Bi3Sr4Li4Sb [I4mm], +0.75% [100] uniaxial strain by DFT (r2SCAN) -> mean atomic volume 29.1 Å³/atom
Ti5Mo3 [P4/mmm], -1.5% uniaxial strain along [001] by DFT (r2SCAN) -> mean atomic volume 16.2 Å³/atom
CuNi3O [Pm-3m] by WC -> mean atomic volume 10.3 Å³/atom
H2Hg2O3 [P-3m1] by r²SCAN+D3(BJ) -> mean atomic volume 11.9 Å³/atom
ScY3La2S9 [P3m1] by SevenNet-0+D3(BJ) (machine-learned potential) -> mean atomic volume 23.1 Å³/atom
SnMo2ZrS8 [P2/m], external pressure of 4 GPa by GFN1-xTB (tight binding) -> mean atomic volume 17.2 Å³/atom
AuLaO2 [Pnnm] by optB88-vdW -> mean atomic volume 17.2 Å³/atom
beta-vanadium(V) oxide, +1% [010] uniaxial strain by MACE-MPA-0+D3(BJ) (machine-learned potential) -> mean atomic volume 11.7 Å³/atom; vs experiment: unstrained V2O5 (Pmmn): volume = 12.65 Å³/atom (diffraction)
Ga2Hf3 [P4/mbm] by DFT (r2SCAN) -> mean atomic volume 19.1 Å³/atom
AuAgNa2Se2 [P-6m2] by DFT-PBEsol -> mean atomic volume 22.4 Å³/atom
AuScSr2O6 [Fm-3m], external pressure of 3 GPa by SCAN -> mean atomic volume 12.7 Å³/atom
GeSb4Se7 [P-3m1], at 4 GPa by DFT (LDA) -> mean atomic volume 23.0 Å³/atom
AuSi4Sb2 [C2/m], -2% biaxial strain in the (001) plane by HISS -> mean atomic volume 20.8 Å³/atom
MnTiHfSr3O9 [P3m1] by MACE-MPA-0 (machine-learned potential) -> mean atomic volume 12.6 Å³/atom
Sr2Ca2SiGe [P-4m2], external pressure of 3 GPa by SevenNet-0 (machine-learned potential) -> mean atomic volume 31.3 Å³/atom
AlSb [R-3m], at 2 GPa by DFT (r2SCAN) -> mean atomic volume 21.9 Å³/atom; vs experiment: AlSb (F-43m) at ambient pressure: volume = 28.86 Å³/atom (diffraction)
NbTa3Y4O16 [C2] by DFT-PBEsol -> mean atomic volume 12.1 Å³/atom
Nb3KRb2O9 [P3m1], external pressure of 6 GPa by DFT (LDA) -> mean atomic volume 12.3 Å³/atom
Sn2Ga3IrScY2 [Amm2] by DFT (r2SCAN) -> mean atomic volume 21.0 Å³/atom
Pt4Mo [I4/m], under biaxial strain of -1.2% in the (001) plane by DFT-PBEsol -> mean atomic volume 14.8 Å³/atom
TaV3Co4Ge4 [Pm] by N12 -> mean atomic volume 12.7 Å³/atom
MoScBa2O6 [Fm-3m] by MACE-MPA-0 (machine-learned potential) -> mean atomic volume 14.3 Å³/atom
Ga2NiCo2RhFe2 [P-4m2] by HISS -> mean atomic volume 12.4 Å³/atom
strontium hexaboride [Pm-3m] by PET-OMat-S (machine-learned potential) -> mean atomic volume 10.5 Å³/atom
BiIn2Ni3 [P6/mmm], under biaxial strain of +2.25% in the (0001) plane by MACE-MPA-0 (machine-learned potential) -> mean atomic volume 18.6 Å³/atom
Ag3PSe4 [Pmn21] by DFT (r2SCAN) -> mean atomic volume 24.3 Å³/atom
indium selenide bromide [P63mc] by HSE06+D3 -> mean atomic volume 28.9 Å³/atom
Ga4Rh2Zr3 [P-6], external pressure of 8 GPa by vdW-DF3-opt1 -> mean atomic volume 16.1 Å³/atom
Al3Ni4La2Si [P-4m2] by DFT (r2SCAN) -> mean atomic volume 17.2 Å³/atom
AlIr6Zn5 [Immm] by DFT (r2SCAN) -> mean atomic volume 13.5 Å³/atom
PbLa3B [Pm-3m] by PET-OMat-S (machine-learned potential) -> mean atomic volume 30.6 Å³/atom
AlCaF6 [Fm-3m] by r²SCAN-L -> mean atomic volume 16.4 Å³/atom